Simulation summary

CdHgZn2Te4 [Pm]
functional: Stillinger-Weber (force field)
lowest optical phonon frequency at Γ (imaginary shown as negative): 47.16 cm^-1

In4GaAlN6 [P3], +4.5% shear strain between [11-20] and [1-100]
functional: HSE06@PBE
computed minimum direct energy gap: 1.308 eV

intermetallic TiNb2Ru4Al [R-3m, no. 166], +2% biaxial strain in the (0001) plane, other dimensions held
functional: r2SCAN+D3(BJ)-ATM
density of states N(E) averaged over approximately EF ± 0.2 eV: 0.456 states/eV per atom
strain energy per atom: 19.83 meV atom⁻¹
avg. in-plane stress (+ = tension): 10.34 GPa

SiAs [R3m]
functional: r2SCAN+D3(BJ)
second-order elastic constant C33: 32.12 GPa
second-order elastic constant C44: 11.00 GPa
Poisson's ratio (Voigt–Reuss–Hill average): 0.213

AgAlS2 [Aem2]
functional: HSE06 hybrid DFT
computed band gap: 1.79 eV
measured: AgAlS2 (I-42d): band gap = 3.13 eV (single crystal, room-temperature gap)

LiBaSeF [P4/nmm, no. 129]
functional: r2SCAN-L
average volume per atom: 21.3 Å3/atom

Sc2SiSe [R-3m, no. 166]
functional: TM
average volume per atom: 20.2 Å3/atom

intermetallic Sr2Zn3Al [P-6m2, no. 187]
functional: PET-OMAD-S (machine-learned potential)
lowest optical phonon frequency at Γ (imaginary shown as negative): 77.27 cm^-1

Fe3Si2 [R-3m], -0.75% biaxial strain in the (0001) plane
functional: r2SCAN meta-GGA
net spin moment: 1.23 μB/atom

lead mercury selenide (Pb5HgSe6) [C2/m, no. 12], -0.75% biaxial strain in the (001) plane
functional: r2SCAN meta-GGA
strain energy per atom: 0.703 meV atom⁻¹
avg. in-plane stress (+ = tension): -0.506 GPa

tin yttrium sulfide (SnY4S7) [P-3m1, no. 164], at 1.5 GPa
functional: optPBE-vdW
average volume per atom: 24.9 Å3/atom

lanthanum aluminum titanium oxide (La3Al15Ti5O37) [Cc, no. 9]
functional: HSE06 hybrid DFT
length of lattice vector a: 22.68 Å
cell parameter along the b axis: 11.28 Å
c: 9.816 Å
density: 4.413 g/cm³
mean nearest-neighbour distance: 1.821 Å
β angle of the conventional unit cell: 97.62 degrees